Task: estimate the GGA-PBE result for SnSiGe2 (Cm) (+2% uniaxial strain along [100]).
Answer: V/N 26.2 Å3/atom

Task: estimate the PBE+D3(BJ) result for MgSnO2 (P4mm) (P = 6 GPa).
Answer: V/N 14.5 Å3/atom

Task: estimate the rev-vdW-DF2 result for NiI2 (R-3m) (P = 3 GPa).
Answer: V/N 25.7 Å3/atom

Q: What does GGA-PBEsol give for fcc Au?
A: The V/N is 17.2 Å3/atom.
Experiment gives it a volume of 16.96 Å³/atom (diffraction).

Q: What does optB88-vdW give for ReSSe (P63mc)?
A: The V/N is 19.2 Å3/atom.

Task: estimate the MACE-MPA-0 (machine-learned potential) result for MgY2Te4 (P-6m2).
Answer: V/N 41.0 Å3/atom

Task: estimate the GGA-PBE result for B1 SrSe (P = 4 GPa).
Answer: V/N 28.7 Å3/atom
In the lab, SrSe (Fm-3m) at ambient pressure shows a volume of 30.23 Å³/atom (diffraction).

Task: estimate the MACE-MPA-0 (machine-learned potential) result for IrAg2CuAl2 (P-4m2) (P = 8 GPa).
Answer: V/N 17.0 Å3/atom

Task: estimate the PET-OMAD-S (machine-learned potential) result for GeSiO4 (C2) (P = 12 GPa).
Answer: V/N 11.8 Å3/atom

Q: What does GGA-PBE give for Ba2Hf2N3F3 (P-4m2)?
A: The V/N is 15.9 Å3/atom.

Task: estimate the GGA-PBEsol result for Hf2Zr4CS5 (P3m1).
Answer: V/N 16.4 Å3/atom

Task: estimate the GGA-PBEsol result for Sr2ZrPbO6 (Pmm2).
Answer: V/N 14.7 Å3/atom